First-principles data

Formula	Space group	System	Method	Remark	Result	experiment
Bi1 Cs2 F5 O1	I4mm	-	GGA-PBEsol	without LO-TO splitting	ω_max(Γ) 671 cm^-1	-
Se1 Sn2	P63/mmc	-	WC	-	computed energy band gap 0.0 eV	-
Au1 Co1 Cu1	P3m1	(11-20) plane strained biaxially by +3%, remaining dimensions unchanged	GGA-PBEsol	-	net magnetic moment μ 0.6 Bohr magnetons per atom	-
Ta3NbCr8	P-4m2	-	PET-OMat-S (machine-learned potential)	-	formation energy from the elements -0.1 eV atom⁻¹	-
Hf1 Nb5 Pd2	Immm	+2% biaxial strain parallel to (100)	r²SCAN	-	min. optical phonon freq. at Γ (imag. as negative) 47.49 cm^-1	-
Bi1 Li3 S4	I-42m	-	r2SCAN+SOC	-	electron effective mass 0.78 m0	-
Br1 Cl1 H1 Na1	Cm	+0.75% biaxial strain parallel to (100)	GGA-PBEsol	-	computed energy band gap 4.6 eV	-
Cu1 Ga1 Hf1	P-6m2	-	GGA-PBEsol	-	product of resistivity and electron mean free path in the ab plane 25.20 10⁻¹⁶ Ω m²; (ρλ)_c 47.46 10⁻¹⁶ Ω m²; Poisson's ratio (Voigt–Reuss–Hill average) 0.252; polycrystalline longitudinal sound velocity 4.803 km/s; polycrystalline transverse sound velocity 2.765 km/s; elastic Debye temperature θ_D 364.5 K	-
2H-ScCuO2	-	-2% [1-100] uniaxial strain	GGA-PBEsol	without LO-TO splitting	ω_max(Γ) 742 cm^-1	-
Ca3 S4 Sr1	P4/mmm	+0.75% [110] uniaxial strain	vdW-DF2	-	elastic strain energy 0.479 meV atom⁻¹; uniaxial tensile stress (negative in compression) 0.770 GPa	-
Ga6 In1 N7	R3m	-	r²SCAN	-	computed energy band gap 1.1 eV	-
Mo7 W1	Cmmm	-	r²SCAN	-	electron-phonon coupling parameter 0.396; electronic mean free path at T = 300 K 13.35 nm	-
C1 O4 Si1	C2221	-	PET-OMAD-S (machine-learned potential)	-	bulk modulus B_0 55 GPa	-
Se3 Te3 Ti1 Zr2	P3m1	-	rVV10	-	lattice constant a 3.845 angstrom; lattice constant c 19.39 angstrom; ρ_calc 5.685 g/cm³; mean distance to the closest neighbouring atom 2.773 angstrom	-
AlB2-type chromium diboride	-	(11-20) plane strained biaxially by +2.25%, remaining dimensions unchanged	HSE	without LO-TO splitting	ω_max(Γ) 904 cm^-1	-
Ga1 In1 O3	Pcca	-	r²SCAN	-	ρ_calc 6.356 g/cm³; mean distance to the closest neighbouring atom 1.870 angstrom; lattice constant a 5.159 angstrom; cell length b 4.970 angstrom; lattice constant c 9.476 angstrom; mean distance between the indium site and the 4 closest atoms 2.132 angstrom	-
Bi2 Ca5 O2	P4/mmm	-	r²SCAN	-	volume 24 A^3/atom	-
D03 Fe3Ga	Fm-3m	-	HSE12s	-	volume 13 A^3/atom	Fe3Ga (Pm-3m): volume = 12.45 Å³/atom (diffraction)
Mo1 Si1 W2	P42/mmc	-	PET-OMAD-S (machine-learned potential)	-	arithmetic mean of the Voigt and Reuss shear moduli 127.5 GPa; Hill Young's modulus E_H 329.4 GPa; elastic stiffness coefficient c11 499.4 GPa; elastic stiffness coefficient c12 147.2 GPa; elastic stiffness coefficient c13 143.8 GPa; elastic stiffness coefficient c33 499.3 GPa	-
Ba2MgS2I2	I4/mmm	-	TASK	-	electron effective mass 0.57 m0	-
Ag1 Cl6 Ir1 Rb2	I4/m	-	GGA-PBEsol	-	computed minimum direct band gap 0.928 eV	-
HfZrPd3Ag	Imm2	-	AM05	-	density of states N(E) averaged over approximately E_F ± 0.4 eV 0.431 states/eV per atom; enthalpy of mixing ΔH_mix from the P4mm end members Hf2Pd3Ag and Zr2Pd3Ag 0.558 meV atom⁻¹	-
Ge1 O4 Ti1	C2/m	-	r2SCAN+D3(BJ)-ATM	doubtful: it includes the strain energy of another functional's geometry	formation energy from the elements -2.5 eV atom⁻¹	-
Br1 F4 I3 Rb4	Amm2	+0.5% [001] uniaxial strain	GGA-PBEsol	-	computed energy band gap 1.5 eV	-